DFT results

Ca2 Co2 O5 in Pbam | DFT-PBEsol | energy of formation: -1.89 eV per atom
Sr3PbF8 in Cmmm | PBE+D3 | calculated band gap: 5.14 eV
lead titanate (PbTiO3) in R3m | DFT (LDA) (remark: doubtful: the cell is unstable against strain in DFT) | elastic constant C11: 287.1 GPa | elastic constant C12: 114.4 GPa | elastic constant C13: 78.88 GPa | elastic constant C33: 232.3 GPa | elastic constant C44: -42.25 GPa
GaS, sheet | r2SCAN+D3(BJ) | calculated smallest direct gap: 3.264 eV
Heusler Ni2MnSn in Fm-3m | DFT (LDA) | density of states within about 0.2 eV of the Fermi level: 0.683 states/eV per atom | mean Fermi velocity: 4.217 10⁵ m/s | spin polarisation near the Fermi level: -29.67 % | largest spin moment on one atom: 3.262 μB
Mn1 Zn3 in P4/mmm, +0.8% (001) biaxial strain | DFT-PBEsol | net moment: 0.00 μB per atom
rutile GeO2 in P42/mnm | DFT (LDA) | calculated band gap: 1.86 eV [lab value: band gap = 4.68 eV (rutile, 10 K, optical absorption)]
CoAg2Cu in Pmm2 | DFT-PBE | density of states within about 0.2 eV of the Fermi level: 0.935 states/eV per atom | mean Fermi velocity: 2.739 10⁵ m/s | spin polarisation near the Fermi level: -67.59 % | largest spin moment on one atom: 1.676 μB
ordered Ga0.75Al0.25P0.75Sb0.25 in Pmm2 | GFN1-xTB (tight binding) | lowest optical phonon at the zone centre (negative if imaginary): 40.31 cm⁻¹
molybdenum diboride (MoB2) in P63/mmc | DFT-PBEsol | volume: 9.0 Å³ per atom [lab value: MoB2 (P6/mmm): volume = 8.14 Å³/atom (diffraction)]
RuScAl2O6 in R3 | HSEsol | largest spin moment on one atom: 0.641 μB
O6 Sn1 Sr2 Zr1 in P4mm | rigid-ion Morse (force field) | bulk modulus: 168 GPa